crystal, symmetry, experiment, method, remark, result
Ti6AuBi, Pm-3, -, anisotropic Eliashberg theory in PBEsol, -, anisotropic Eliashberg Tc 0.3 K
Ca4Pd3H9, Immm, -, r2SCAN+rVV10, -, transport spin polarization (negative if minority spins dominate) 0.0 %; vF (rms) 6.94 10⁵ m/s; lowest Drude plasma frequency in any crystal direction 2.78 eV; ρλ figure of merit 20.6 10⁻¹⁶ Ω m²; (ρλ)_min (best transport axis) 15.8 10⁻¹⁶ Ω m²; worst-axis ρλ product 43.3 10⁻¹⁶ Ω m²
Li2CuO2, C2/m, "Li2CuO2 (Immm): formation enthalpy = -778.2 kJ/mol (powder, 298 K, oxide melt drop solution calorimetry)", DFT-r2SCAN, -, formation enthalpy -1.5 eV atom⁻¹
KIO2F2, P-42_1m, -, DFT-r2SCAN, -, total magnetic moment per atom 0.0 μ_B/atom
Hg2Sn3S8, C2/m, -, "r2SCAN+rVV10, from the elastic constants", -, polycrystalline longitudinal sound velocity 3.76 km s⁻¹; vt (polycrystal) 1.97 km s⁻¹; elastic Debye temperature 214 K
Zr3PbH, Pm-3m, -, DFT-r2SCAN, -, largest site-resolved magnetic moment 0.09 μB; magnetisation μ0M 0.10 T; magnitude of the spin polarisation P at the Fermi energy 33 %; energy gain of the FM state over the most stable alternative spin configuration 2.9 meV per magnetic atom
BaCuBi, P6_3/mmc, volume = 30.43 Å³/atom (diffraction), r2SCAN+rVV10, -, mean atomic volume 30 Å³ per atom
Se6Br2, C2, -, r2SCAN+rVV10, -, formation enthalpy 0.0 eV atom⁻¹
Zr2TiSnO8, P2, -, "a calculation of effective masses (r2SCAN on HSE06's structure, without spin-orbit coupling)", -, smallest principal effective mass of holes 2.48 m0; hole effective mass in the heaviest direction 4.65 m0; splitting between the top two valence bands at the VBM 0.17 eV; minimum interband spacing to the next-higher band over near-edge electron states 0.46 eV; minimum splitting between the top two valence bands near the VBM 0.09 eV
Cs2Ge2IBr5, Pm, -, r2SCAN+rVV10, -, effective mass of electrons 0.16 m0
AgSnP2Se6, C2, -, DFT-r2SCAN, -, energy width ΔE of the transparent range above the lowest plasmon resonance 0.07 eV; width of the photon-energy range with indefinite permittivity 0.08 eV; C* 2; lightness index L* 64; CIELAB a* 0.00; b* component in CIE L*a*b* color space 2
Ra2AuPb, Fm-3m, -, DFT-PBEsol, -, volumetric mass density 9.73 g/cm³; total density of states (TDOS) at EF 1.01 per eV per atom
TbGaSb2, C2221, -, r2SCAN+rVV10, 4f levels left out, theoretical energy gap 0.0 eV
Na2Al2O(BO3)2, P-31c, volume = 11.78 Å³/atom (diffraction), DFT-r2SCAN, -, mean atomic volume 12 Å³ per atom
Cs4TeO5, I4, -, DFT-HSE06, -, total magnetic moment per atom 0.0 μ_B/atom
spinel-type HgAl2Se4, -, "density = 6.06 g/cm³ (spinel, metastable high-pressure phase, X-ray density)", DFT-HSE06, -, "theoretical smallest direct band-gap energy Eg,dir 1.42 eV; volumetric mass density 5.91 g/cm³; E_hull (compound itself excluded from the hull) 41 meV/atom"
BaSnF4, P4/nmm, -, the Bethe-Salpeter equation (on r2SCAN's bands), -, "lowest singlet exciton binding energy from the Bethe–Salpeter equation 0.938 eV; energy offset ΔE of the lowest optically bright exciton from the lowest singlet state 0.000 meV; energy of the first non-dark singlet exciton relative to the lowest singlet 0.000 meV; total oscillator strength density of the lowest-lying bright exciton 6.46 per nm³; f_osc (first bright exciton, optimal polarization) 9.7 per nm³; singlet–triplet energy gap ΔEST 594.8 meV"
BaSrCa2Sn2, P4mm, -, r2SCAN+rVV10, -, effective mass of electrons 0.35 m0
NaLiS, P4/nmm, -, vdW-DF3-opt2, -, volumetric mass density 1.99 g/cm³; E_hull (compound itself excluded from the hull) -12 meV/atom
SrMn2P2, P-3m1, -, r2SCAN+rVV10, -, total magnetic moment per atom 0.0 μ_B/atom
SiI, P6_3/mmc, -, DFT-r2SCAN, -, hole effective mass in the heaviest direction 1.24 m0; splitting between the top two valence bands at the VBM 0.00 eV; minimum interband spacing to the next-higher band over near-edge electron states 0.00 eV; minimum splitting between the top two valence bands near the VBM 0.00 eV; average in-plane electron effective mass (r2SCAN) 0.25 m0
Y2S3, R-3c, -, "r2SCAN, fully quasi-harmonic", -, direction-averaged CLTE at 300 K (full QHA with r2SCAN) 6.7 ppm/°C
Lu2NiPd, Pmma, -, DFT-PBEsol, -, formation enthalpy -0.7 eV atom⁻¹
IrBe3, Immm, -, DFT-r2SCAN, -, theoretical energy gap 0.0 eV